DFT results

AlBN2 [P-6m2, No. 187] (under 2 GPa pressure) was studied in r2SCAN (remark: doubtful), where its mh* (harmonic average over directions) equals 1.882 mₑ.
Within mBJ, B2S2Te [I41md] (at 4.5 GPa) is found to have a mh* (harmonic average over directions) of 0.880 mₑ.
Within PBE+D3(BJ), MgZn2Te3 [P63mc] (on the lattice of CdZn2Te3) is found to have a mh* (harmonic average over directions) of 0.273 mₑ.
SnZrSr2O6 [P4/m, No. 83] was studied in PBE, where its mh* (harmonic average over directions) equals 1.179 mₑ.
Mo3WS3Te5 [Pm, No. 6] was studied in PBEsol, where its mh* (harmonic average over directions) equals 1.883 mₑ.
Zn4S3Te [Cm, No. 8] (under 4 GPa pressure) was studied in GLLB-SC (remark: doubtful), where its mh* (harmonic average over directions) equals 0.374 mₑ.
cubic CsPbBr3 [Pm-3m] (+0.75% biaxial strain in the (001) plane) was studied in PBE, where its mh* (harmonic average over directions) equals 0.183 mₑ, its strain energy equals 0.636 meV/atom and its mean in-plane normal stress in the tension-positive convention equals 0.339 GPa. Experiment gives unstrained CsPbBr3 (Pnma) a hole mass of 0.24 m_e (single crystal, angle-resolved photoelectron spectroscopy).
A sheet of WMoO6 (+1% uniaxial strain in its plane, at right angles to a shortest lattice vector) was studied in PBE, where its mh* (harmonic average over directions) equals 1.264 mₑ, its strain energy equals 0.497 meV/atom and its σ2D (uniaxial, tensile positive) equals 1.178 N/m.
Within PBE+D3(BJ), AuAgLi3Br5 [Imm2, No. 44] (remark: doubtful) is found to have a mh* (harmonic average over directions) of 1.467 mₑ.
3R-WS2 [R3m, No. 160] ((0001) in-plane biaxial strain of -0.75%) was studied in PBE+D3(BJ), where its mh* (harmonic average over directions) equals 0.655 mₑ, its strain energy equals 1.968 meV/atom and its mean in-plane normal stress in the tension-positive convention equals -2.330 GPa. As measured, WS2 (single-layer 2H, P63/mmc) has a hole mass of 0.45 m_e (monolayer, doped, 85 K, ARPES).
wurtzite BP ((0001) in-plane biaxial strain of -0.5%) was studied in SCAN, where its mh* (harmonic average over directions) equals 0.357 mₑ, its strain energy equals 0.955 meV/atom and its mean in-plane normal stress in the tension-positive convention equals -2.550 GPa.
SnSi5C6 [C2, No. 5] ((100) in-plane biaxial strain of +1.6%) was studied in PBEsol, where its mh* (harmonic average over directions) equals 0.484 mₑ, its strain energy equals 8.656 meV/atom and its mean in-plane normal stress in the tension-positive convention equals 7.674 GPa.
Within PBEsol, Ti2LaKO6 [P4/mmm, No. 123] (at the lattice parameters of KLaHf2O6) (remark: doubtful) is found to have a mh* (harmonic average over directions) of 1.540 mₑ.
Within r2SCAN, MnCd2SiO6 [Fm-3m, No. 225] (remark: not the ground state) is found to have a mh* (harmonic average over directions) of 1.305 mₑ and a highest spin magnetic moment among all atomic sites of 2.368 Bohr magnetons.
orthorhombic tridymite (SiO2) [C2221, No. 20] (-1% axial strain in the [010] direction) was studied in PBE+D3 (remark: doubtful), where its mh* (harmonic average over directions) equals 2.331 mₑ.
GaAlIn2N4 [Cm, No. 8] (+1% equibiaxial strain in (100), other strain components zero) was studied in PBEsol, where its mh* (harmonic average over directions) equals 0.260 mₑ, its strain energy equals 2.918 meV/atom and its mean in-plane normal stress in the tension-positive convention equals 3.702 GPa.